Computed values

* tungsten dinitride in No. 181: r2SCAN average volume per atom 20.7 Å3/atom [experiment: WN2 (R-3m): volume 13.18 Å³/atom (diffraction)]
* GaAl6P7 in R3m: PBEsol+D3(BJ) formation energy from the elements -0.49 eV per atom
* InAgHf in No. 194: WC (remark: doubtful: it includes the strain energy of another functional's geometry) formation energy from the elements -0.14 eV per atom
* Ta5VN6 in P-6: r2SCAN (remark: doubtful) phonon-induced electrical resistivity parallel to the basal plane at 300 K 36.82 uOhm cm, phonon resistivity ρph parallel to c at T = 300 K 39.93 uOhm cm, electron-phonon mass enhancement parameter λ 0.108, average distance an electron travels between collisions at 300 K 18.83 nm
* HfZn6O8 in No. 225: HSE06 C44 81.94 GPa, Hill-averaged Poisson ratio 0.325, polycrystalline longitudinal sound velocity 5.677 km/s, polycrystalline shear wave velocity 2.890 km/s, Debye characteristic temperature from elastic data 436.6 K
* Al5GaN6 in No. 156: PBEsol+D3(BJ) average volume per atom 10.5 Å3/atom
* SnAg5 in No. 189: HSE06 (remark: without LO-TO splitting) highest optical phonon frequency at Γ 152 cm^-1
* Ta2GeC in No. 194: MACE-MPA-0 (machine-learned potential) C44 137.0 GPa, Hill-averaged Poisson ratio 0.300, polycrystalline longitudinal sound velocity 5.305 km/s, polycrystalline shear wave velocity 2.836 km/s, Debye characteristic temperature from elastic data 390.3 K
* Ta2ZrC in No. 65: RPA@r2SCAN formation energy from the elements -0.48 eV per atom
* BaAl2Zn2 in I4/mmm: r2SCAN (remark: without LO-TO splitting) highest optical phonon frequency at Γ 223 cm^-1
* AlIn4PSb4 in No. 160: r2SCAN formation energy from the elements -0.24 eV per atom
* CuGa3As2Te2 in P-4m2, +1% biaxial strain in the (110) plane, other dimensions held: HISS computed lowest direct bandgap 1.182 eV, total energy per atom referenced to zero strain 2.234 meV atom⁻¹, average in-plane normal stress (+ tensile, − compressive) 1.426 GPa
* Cu2BaSi in No. 166: r2SCAN+rVV10 DOS near EF (about ±0.2 eV) 0.406 states/eV per atom, average electron speed at the Fermi level 5.858 10⁵ m/s
* AlAu2Y2 in No. 65: r2SCAN mass density 8.847 g/cm³, average nearest-neighbor distance 2.789 Å, lattice parameter along the a axis 4.530 Å, b-axis length 13.97 Å, c lattice constant 3.551 Å, mean bond length between the Al site and its 2 nearest neighbours 2.641 Å
* NiIr4 in No. 166, -1% (0001) biaxial strain: PBEsol DOS near EF (about ±0.2 eV) 1.167 states/eV per atom, total energy per atom referenced to zero strain 6.830 meV atom⁻¹, average in-plane normal stress (+ tensile, − compressive) -8.315 GPa
* double perovskite YBa2SbO6 in No. 225: HSE06 computed lowest direct bandgap 5.833 eV